{"compound": "Na4NpO5", "space_group": "I4/m", "method": "r2SCAN+U", "magnetic moment [μB/atom]": 0.00}
{"compound": "Fe2Mn5", "space_group": "C2/c", "method": "r²SCAN", "magnetic moment [μB/atom]": 0.00}
{"compound": "CeP4PuY2", "space_group": "P2/m", "method": "r²SCAN", "magnetic moment [μB/atom]": 0.00}
{"compound": "Rh2Sn", "space_group": "Pnma", "method": "r²SCAN", "magnetic moment [μB/atom]": 0.11}
{"compound": "GdH8Mg2Mn", "space_group": "P-3m1", "method": "r²SCAN", "magnetic moment [μB/atom]": 0.58}
{"compound": "AuCrNi6", "space_group": "P4/mmm", "method": "r²SCAN", "magnetic moment [μB/atom]": 0.32}
{"compound": "In2RuY6", "space_group": "Pmm2", "method": "r²SCAN", "magnetic moment [μB/atom]": 0.23}
{"compound": "CuF6Hf", "space_group": "Fm-3m", "method": "r²SCAN", "magnetic moment [μB/atom]": 0.12}
{"compound": "Cr3S2Se2", "space_group": "C2/m", "method": "r²SCAN", "magnetic moment [μB/atom]": 1.43}
{"compound": "FeNi3Rh", "space_group": "Cmcm", "method": "r²SCAN", "magnetic moment [μB/atom]": 1.22}
{"compound": "FeScZr3", "space_group": "Pnma", "method": "r²SCAN", "magnetic moment [μB/atom]": 0.00}
{"compound": "B5Ba2Fe3", "space_group": "C2", "method": "r²SCAN", "magnetic moment [μB/atom]": 0.00}
{"compound": "B2MnO6Sr2", "space_group": "C2/m", "method": "r2SCAN+U", "magnetic moment [μB/atom]": 0.00}
{"compound": "EuInS4Yb", "space_group": "Pnma", "method": "r2SCAN+rVV10", "magnetic moment [μB/atom]": 0.86}
{"compound": "CClPu", "space_group": "C2/m", "method": "r2SCAN+rVV10", "magnetic moment [μB/atom]": 0.00}
{"compound": "CoFeNi", "space_group": "I4mm", "expt.": "Fe0.3333Co0.3333Ni0.3333 (alloy, Fm-3m): saturation moment per atom 1.7 μB (5 K, SQUID magnetometry)", "method": "r²SCAN", "magnetic moment [μB/atom]": 1.82}